post-perovskite magnesium metagermanate, zinc atom occupying a magnesium lattice site (Zn_{Mg}), 1 in 6 by HSE06 → theoretical maximum gap around the Fermi energy 4.572 eV, theoretical HOMO-LUMO gap 4.572 eV; vs observed: undoped MgGeO3 (Pbca): optical gap = 5.68 eV (polycrystal, 295 K, diffuse reflectance)
V11Ir intermetallic in C2/m, No. 12, neutral vanadium monovacancy (v_{V}) (site 4 of 5), 24-atom cell by PBEsol (remark: doubtful: it relaxed to a cell whose proportions differ from the given one's by over 8%) → density of electronic states g(E) within roughly 0.4 eV on either side of the Fermi level 1.277 states/eV per atom
Cd2GeSe4 in I-42m by PET-MAD-S 1.6 (machine-learned potential) → Voigt–Reuss–Hill shear modulus 14.75 GPa, polycrystalline Young's modulus (Hill) 37.86 GPa, C11 44.05 GPa, C12 15.42 GPa, C13 25.86 GPa, C33 41.13 GPa
copper aluminate in I4_1/amd, No. 141, silicon atom occupying an aluminum lattice site (Si_{Al}), 1 in 8 by SOGGA11 → density of electronic states g(E) within roughly 0.4 eV on either side of the Fermi level 0.475 states/eV per atom, near-E_F spin polarization -72.00 %, net μ_spin per cell 2.999 Bohr magnetons, maximum local spin moment 0.571 Bohr magnetons
Sr5Sb4O15 in P-3m1 by r2SCAN → theoretical electronic band gap 0.2 eV
Mg3Zn8Ga intermetallic in Cm, No. 8, neutral zinc monovacancy (V_{Zn}) (site 2 of 4), 36-atom cell by OFR2 → density of electronic states g(E) within roughly 0.4 eV on either side of the Fermi level 0.294 states/eV per atom
NiTi in I4/mmm by BEEF-vdW (remark: doubtful: it includes the strain energy of another functional's geometry) → ΔE_f -0.3 eV/atom; vs observed: NiTi (phase not stated): formation enthalpy = -67 kJ/mol (298 K)
potassium tetrafluoropalladate(II) in C2/m, No. 12 by r2SCAN → mean atomic volume 17 Å³/atom